Computed values

DFT-PBEsol gives hexagonal AlIrLu [P-62m, hexagonal] ((0001) in-plane biaxial strain of -3.6%) a volume of 17.7 Å^3/atom.
DFT-PBEsol predicts that cubic LaZn [Pm-3m, cubic] has a volume of 25.1 Å^3/atom. Experiment gives LaZn (Pm-3m) a volume of 26.37 Å³/atom (diffraction).
DFT-PBEsol gives hexagonal N2Sc3Y [P63/mmc, hexagonal] ((0001) in-plane biaxial strain of +1.2%) a volume of 16.7 Å^3/atom.
MACE-MPA-0 (machine-learned potential) gives BaCuSbTe3 [P21/m] a volume of 33.9 Å^3/atom.
OFR2 predicts that 4H-Ag [P63/mmc, hexagonal] (+1% [11-20] uniaxial strain) has a volume of 16.8 Å^3/atom. Experimentally, unstrained Ag (P63/mmc) has a volume of 18.04 Å³/atom (diffraction).
DFT-PBEsol predicts that monoclinic C2TaZr [C2/m, monoclinic] has a volume of 11.8 Å^3/atom.
SevenNet-l3i5 (machine-learned potential) predicts that orthorhombic C4NiSc2 [Ibam, orthorhombic] has a volume of 11.1 Å^3/atom.
HSEsol gives monoclinic O3PbRu [P21/m, monoclinic] a volume of 12.9 Å^3/atom.
DFT-PBEsol predicts that orthorhombic S3Se2SnZn4 [Imm2, orthorhombic] has a volume of 22.7 Å^3/atom.
rigid-ion Morse (force field) gives Ruddlesden-Popper Ca3O7Ti2 ((001) in-plane biaxial strain of +0.75%) a volume of 12.1 Å^3/atom.
r2SCAN+SOC gives hexagonal HfN2SiZr4 [P-6m2, hexagonal] ((0001) in-plane biaxial strain of +2.4%) a volume of 17.2 Å^3/atom.
r2SCAN+D3(BJ) predicts that tetragonal GeSc2Te [I-42d, tetragonal] has a volume of 31.5 Å^3/atom.
hybrid DFT (HSE06) predicts that monoclinic BePSbSn [Cc, monoclinic] has a volume of 23.4 Å^3/atom.
DFT (r2SCAN) predicts that Pt6NiBi [P4/mmm] (remark: doubtful) has a volume of 16.0 Å^3/atom.
DFT (LDA) gives trigonal S2Se4TiW2 [P3m1, trigonal] a volume of 19.4 Å^3/atom.
DFT-PBEsol predicts that orthorhombic AlGaIn6P8 [Amm2, orthorhombic] has a volume of 24.0 Å^3/atom.
rMS-RPBEl predicts that rhombohedral N5TiZr4 [R-3m, rhombohedral] has a volume of 11.6 Å^3/atom.
DFT (r2SCAN) predicts that orthorhombic As2MoTi [Pmc21, orthorhombic] (+2% [001] uniaxial strain) has a volume of 16.9 Å^3/atom.
DFT-PBEsol gives cubic AlPtTcTi [F-43m, cubic] a volume of 14.2 Å^3/atom.
PET-OMat-S (machine-learned potential) gives AlBN2 [P3m1] (+0.75% biaxial strain in the (0001) plane) a volume of 8.5 Å^3/atom.
GFN1-xTB (tight binding) gives orthorhombic HfN8V6Zr [Fmmm, orthorhombic] a volume of 8.7 Å^3/atom.
MACE-MPA-0 (machine-learned potential) predicts that tetragonal Ru4Ti5W [P4/mmm, tetragonal] (at a pressure of 8 GPa) has a volume of 14.4 Å^3/atom.
DFT-PBEsol predicts that tetragonal BiOPSr4 [I4mm, tetragonal] has a volume of 28.7 Å^3/atom.
DFT (r2SCAN) gives tetragonal InS [I4/mmm, tetragonal] (at a pressure of 1.5 GPa) a volume of 21.9 Å^3/atom. In experiments on InS (Pnnm) at ambient pressure, the volume is 23.29 Å³/atom (diffraction).